1. AsSe3Tl3 (R3m): GGA-PBEsol calculated least direct gap 0.30 eV; vs experimental value: band gap = 1.3 eV
2. AlB2-type B2Mn (P6/mmm): LAK volume 8.2 Å³/atom; vs experimental value: volume = 7.92 Å³/atom (diffraction)
3. Ba3GeS5 (Pnma): revPBE+D3 lattice constant a 11.876 Å, lattice constant b 9.542 Å, lattice constant c 8.566 Å; vs experimental value: a = 12.053, b = 9.55, c = 8.598 Å (296 K, diffraction, on the paper's own axes)
4. InI (Cmcm): HSE lattice constant a 4.859 Å, lattice constant b 12.990 Å, lattice constant c 4.897 Å; vs experimental value: a = 4.75, b = 12.76, c = 4.91 Å (diffraction, on the paper's own axes)
5. O11Pr2Te4 (C2/c): r²SCAN0 formation energy -1.94 eV/atom
6. rock-salt YbS (Fm-3m): LAK (remark: the same as its TO mode, since it is a metal in this method) LO phonon at Γ 212 cm⁻¹; vs experimental value: zone-centre LO phonon = 276 cm⁻¹ (77 K, IR)
7. CsCl-type AlRu: AM05 net magnetic moment 0.00 μB/atom
8. wulfenite (PbMoO4) (I41/a): GGA-PBEsol bulk modulus 74 GPa; vs experimental value: bulk modulus = 67 GPa (scheelite, high-pressure powder x-ray diffraction)
9. Eu3S4 (I-43d): r²SCAN+D4 lattice constant a 8.544 Å; vs experimental value: a = 8.527 Å (Th3P4 type)
10. Cl2Cr (Pnnm): BLYP (remark: it relaxed far from the starting structure) formation energy -1.09 eV/atom; vs experimental value: formation enthalpy = -395.4 kJ/mol (orthorhombic, 298 K)
11. PbCl2-type S2Th (Pnma): revTPSS formation energy -2.08 eV/atom; vs experimental value: formation enthalpy = -626.3 kJ/mol (298 K)
12. calcite-type CMnO3: vdW-DF3-opt2 lattice constant a 4.770 Å, lattice constant c 15.417 Å; vs experimental value: a = 4.75, c = 15.65 Å (G0_1 (calcite type))
13. tiemannite (HgSe): rVV10 TO phonon at Γ 114 cm⁻¹; vs experimental value: zone-centre TO phonon = 130 cm⁻¹
14. alpha-Na3S4Sb: OFR2 formation energy -0.83 eV/atom
15. Ti2AlN (P63/mmc): r²SCANh elastic constant C33 322 GPa, elastic constant C44 142 GPa, elastic constant C66 141 GPa
16. MoPt2-type Pt2V: r²SCAN-L net magnetic moment 0.00 μB/atom
17. HgF (I4/mmm): r²SCAN, corrected for spin-orbit coupling formation energy -1.34 eV/atom; vs experimental value: formation enthalpy = -1.276 eV/atom (298 K)
18. Ca2N (R-3m): rev-vdW-DF2 isotropic shear modulus 16.4 GPa, isotropic Young's modulus 42.7 GPa, isotropic Poisson's ratio 0.306, elastic constant C11 105 GPa, elastic constant C12 28.8 GPa, elastic constant C13 6.6 GPa
19. UO2 (Fm-3m), on the r2SCAN+U structure: CAM-B3LYP calculated least direct gap 6.05 eV; vs experimental value: band gap = 2.1 eV (fluorite (cubic), single crystal, spectroscopic ellipsometry)
20. H-phase CSTi2: PET-OMAD, Reuss's bound at 300 K, on a structure that the potential relaxed and DFT didn't bulk modulus 174 GPa; vs experimental value: bulk modulus = 191 GPa (powder, 298 K, high-pressure XRD)
21. B20 RuGe (P213): HSE volume 14.0 Å³/atom
22. BaF4Mn (Cmc21): SCAN (remark: in its own antiferromagnetic order) net magnetic moment 0.00 μB/atom
23. natrotantite (Na2O11Ta4): RPBE volume 12.6 Å³/atom; vs experimental value: volume = 11.92 Å³/atom (293 K, diffraction)
24. CoTa2O6 (P42/mnm): revPBE+D3 (remark: D3 may have made this false) calculated band gap 0.71 eV; vs experimental value: optical gap = 3.22 eV (taking the gap as direct, at an unstated temperature, by diffuse reflectance, on a powder)